With GFN1-xTB (tight binding), we obtain for SbB3N4 (Pmm2) a V/N of 13.4 Å3/atom.
With GGA-PBEsol, we obtain for cubic CoNiSi (F-43m, No. 216) (constrained to the PtNiSi lattice) a mean nearest-neighbour distance of 2.401 Å and an average Co-site bond length (4 nearest neighbors) of 2.401 Å.
With vdW-DF-C09, we obtain for orthorhombic Co2PtNi (Cmmm, No. 65) (under uniaxial strain of -0.75% in the [001] direction) a density of states within about 0.2 eV of the Fermi energy of 1.108 states/eV per atom, an average electron speed at the Fermi level of 3.236 10⁵ m/s, a spin polarization around the Fermi energy of -65.95 % and a largest on-site spin moment of 1.628 Bohr magnetons.
With GLLB-SC, we obtain for kalsilite (KAlSiO4) (P6_3, No. 173) a me* of 0.54 m0.
With GGA-PBE, we obtain for rhombohedral chromic oxide (R-3c, No. 167) (-0.5% (11-20) biaxial strain) a largest on-site spin moment of 2.808 Bohr magnetons. When unstrained Cr2O3 (R-3c) is measured, the ordered moment is 2.76 μB (for Cr, extrapolated to 0 K).
Calculations on tetragonal Cs2SnCdI6 (P4/m, No. 83) (-0.75% (100) biaxial strain) with SevenNet-0 (machine-learned potential) yield an elastic strain energy of 0.403 meV/atom and an average of the two in-plane principal stresses (tension taken as positive) of -0.187 GPa.
With HSE06@PBE, we obtain for Cs2Sn2Br3I3 (Pmmm) (-0.75% biaxial strain in the (001) plane) a calculated Eg (direct) of 0.814 eV. When unstrained Cs2Sn2Br3I3 (alloy, Pm-3m) is measured, the band gap is 1.56 eV (diffuse reflectance).
Calculations on trigonal AlBP2 (P-3m1, No. 164) (constrained to the AlBAs2 lattice) with PBE+D3(BJ) yield a calculated band gap Eg of 0.00 eV.
Calculations on SnSi7C8 (Pm) (+6.75% shear strain between [010] and [001]) with LDA yield a directionally averaged hole effective mass (harmonic mean) of 0.678 m0, an elastic strain energy of 22.71 meV/atom and a tangential stress of 10.04 GPa.
Calculations on rhombohedral Nb2CN (R-3m, No. 166) (+2.4% (0001) biaxial strain) with LDA yield a lattice parameter a of 3.184 Å, a c lattice constant of 29.74 Å, a calculated density of 8.084 g/cm3, a mean nearest-neighbour distance of 2.207 Å, a smallest first-neighbour distance of niobium of 2.197 Å and a longest Nb–X distance (X = first-shell neighbor) of 2.234 Å.
With LDA, we obtain for trigonal BaK2S2 (P-3m1, No. 164) a formation energy of -1.74 eV/atom.
Calculations on SiSn (C2/c) with LDA yield a V/N of 23.3 Å3/atom.
Calculations on Cs2KYF6 (Fm-3m) with r²SCAN yield a V/N of 20.9 Å3/atom. As measured, it has a volume of 21.06 Å³/atom (diffraction).
Calculations on trigonal Al3PAsSb (P3m1, No. 156) with PET-MAD-S 1.6 (machine-learned potential) yield a lowest zone-center optical phonon frequency (negative if imaginary) of 59.38 1/cm.
With SevenNet-l3i5 (machine-learned potential), we obtain for tetragonal AlInGaN3 (I4mm, No. 107) a V/N of 11.3 Å3/atom.
With GGA-PBEsol, we obtain for trigonal SiGe (P-3m1, No. 164) a lowest zone-center optical phonon frequency (negative if imaginary) of 60.08 1/cm.
With GGA-PBEsol, we obtain for Ni2Zn2SbAs (P4mm) (-0.5% uniaxial strain along [001]) a lattice parameter a of 3.576 Å, a c lattice constant of 6.835 Å, a calculated density of 8.454 g/cm3, a mean nearest-neighbour distance of 2.530 Å, a smallest first-neighbour distance of arsenic of 2.549 Å and a longest As–X distance (X = first-shell neighbor) of 2.604 Å.
With LDA, we obtain for monoclinic Sn2S3Se (Pm, No. 6) (+1% (100) biaxial strain) (remark: doubtful) a me* of 0.31 m0.
With MACE-MPA-0 (machine-learned potential), we obtain for Ca2TiPbO6 (P4/mmm) a formation energy of -2.38 eV/atom.
With GGA-PBE, we obtain for cubic K2SiF6 (Fm-3m) (+0.8% uniaxial strain along [001]) a calculated density of 2.587 g/cm3, a mean nearest-neighbour distance of 1.990 Å, a smallest first-neighbour distance of silicon of 1.720 Å, a longest Si–X distance (X = first-shell neighbor) of 1.722 Å and a ⟨ε⊥⟩ of -0.244 %. When unstrained K2SiF6 (hieratite, Fm-3m) is measured, the density is 2.668 g/cm³ (observed).
With GGA-PBEsol, we obtain for tetragonal WMoO6 (I4/mmm, No. 139) (under an applied pressure of 5 GPa) a lattice parameter a of 5.334 Å, a c lattice constant of 15.10 Å, a calculated density of 5.809 g/cm3, a mean nearest-neighbour distance of 1.871 Å, a smallest first-neighbour distance of oxygen of 1.861 Å and a longest O–X distance (X = first-shell neighbor) of 1.918 Å.
With MACE-MPA-0 (machine-learned potential), we obtain for rhombohedral strontium tin oxide (R-3, No. 148) (under uniaxial strain of -1% in the [0001] direction) a V/N of 15.1 Å3/atom. Experiment gives unstrained SrSnO3 (Pnma) a volume of 13.13 Å³/atom (diffraction).
Calculations on 8H-ZnS (P63mc) with PBE0@PBE yield a calculated Eg (direct) of 3.909 eV. In the lab, ZnS (P63mc) shows a band gap of 3.83 eV (8H).
Calculations on rhombohedral Mg2GeSiO6 (R3, No. 146) with AM05 yield a directionally averaged hole effective mass (harmonic mean) of 2.232 m0.
With r²SCAN, we obtain for cubic boron monophosphide (F-43m, No. 216) (constrained to the BAs lattice) (remark: without LO-TO splitting) a highest optical phonon frequency at Γ of 695 1/cm. As measured, unstrained BP (zinc blende, F-43m) has a highest zone-centre phonon of 794 cm⁻¹ (300 K, Raman scattering).
With GLLB-SC, we obtain for Hf2ZrSnS8 (P-42m) (at 5 GPa) a calculated Eg (direct) of 1.855 eV.
Calculations on monoclinic CdFeSi2O6 (C2/c, No. 15) with PBE+U yield a net magnetic moment μ of 0.40 μB per atom.
Calculations on a nanosheet of magnesia with HSE06 yield a calculated band gap Eg of 4.28 eV.
Calculations on trigonal RuZr3Ni2Si3 (P3m1, No. 156) with GGA-PBEsol (remark: doubtful) yield a density of states within about 0.2 eV of the Fermi energy of 0.245 states/eV per atom.
With PBE+D3(BJ), we obtain for monoclinic Mo4SSe7 (Cm, No. 8) a V/N of 19.4 Å3/atom.
Calculations on 4H-carborundum (-0.5% (10-10) biaxial strain) with GFN1-xTB (tight binding) yield a V/N of 11.2 Å3/atom. In experiments on unstrained SiC (R3m), the volume is 10.33 Å³/atom (diffraction).
Calculations on Mn2TiO4 (Fd-3m) (on the lattice of Fe2TiO4) with GGA-PBEsol yield a net magnetic moment μ of 1.41 μB per atom. Measurements on unstrained Mn2TiO4 (spinel, Fd-3m) find a saturation moment per atom of 0.071 μB (4.2 K, saturation).